BaBi$_{2}$S$_{6}$ [P-31m, #162] by r²SCAN+D3(BJ) (remark: doubtful: it includes the strain energy of another functional's geometry) => energy of formation -0.47 eV/atom
barium metatantalate [P4/mmm, #123] by rev-vdW-DF2 (remark: doubtful: it includes the strain energy of another functional's geometry) => energy of formation -3.18 eV/atom
Li$_{2}$In$_{2}$SeS$_{3}$ [C2, #5] by r2SCAN => energy of formation -1.12 eV/atom
Ba$_{4}$PBiO [I4mm, #107] by r2SCAN => energy of formation -1.70 eV/atom
CsH$_{2}$N [P1, #1] by PET-OMAD-S (machine-learned potential) => energy of formation -0.40 eV/atom; vs measured: CsH2N (P4/nmm): formation enthalpy = -118.4 kJ/mol (powder, 298.15 K, National Bureau of Standards selected thermochemical value)
HfPt$_{2}$Cu [I4/mmm, #139] by r²SCAN+SOC => energy of formation -0.91 eV/atom
LaFBr$_{2}$ [P6$_{3}$/mmc, #194] by PBEsol+D3 => energy of formation -2.98 eV/atom
Sr$_{2}$SbCl [R-3m, #166] by PBEsol => energy of formation -1.55 eV/atom
ScTiPt$_{4}$Al$_{2}$ [P4/mmm, #123] by MACE-MPA-0 (machine-learned potential) (remark: doubtful: it relaxed to a cell whose proportions differ from the given one's by over 8%) => energy of formation -1.07 eV/atom
Y2GaAl [P4/mmm] by PET-OMAD-S (machine-learned potential) => energy of formation -0.54 eV/atom
YMn2SnSi [Cmcm, orthorhombic] by r²SCAN+rVV10 => energy of formation -0.48 eV/atom
SnSiO$_{4}$ [P2/c, #13] by LDA (remark: doubtful: it includes the strain energy of another functional's geometry) => energy of formation -2.51 eV/atom
Au$_{4}$Ag [I4/mmm, #139] by LDA => energy of formation -0.02 eV/atom
Hf3MoCN3 [Amm2] by MACE-MPA-0 (machine-learned potential) => energy of formation -1.30 eV/atom
Zr$_{3}$N [P6$_{3}$22, #182] by PBEsol => energy of formation -1.03 eV/atom
Mg$_{2}$Sc$_{2}$Ni [I4/mmm, #139] by MACE-MPA-0 (machine-learned potential) => energy of formation -0.24 eV/atom
Nb$_{2}$Co$_{3}$Al [Cmmm, #65] by r2SCAN => energy of formation -0.11 eV/atom
ScAlF$_{6}$ [Fm-3m, #225] by SOGGA11 => energy of formation -3.53 eV/atom
HfZr$_{3}$CN$_{2}$ [Imm2, #44] by HSE06 (remark: doubtful: it includes the strain energy of another functional's geometry) => energy of formation -1.36 eV/atom
Co$_{5}$PtNi$_{2}$ [I4/mmm, #139] by PET-OMat-S (machine-learned potential) => energy of formation -0.02 eV/atom
AuGa7 [Fm-3m] by HSE06 => energy of formation 0.02 eV/atom
FePt$_{5}$ [Cmmm, #65] by PBEsol => energy of formation -0.14 eV/atom
Cu$_{3}$TaS$_{3}$Te [R3m, #160] by optB88-vdW => energy of formation -0.63 eV/atom
Pd6AgAu3Sb2 [Cm] by PBEsol => energy of formation -0.24 eV/atom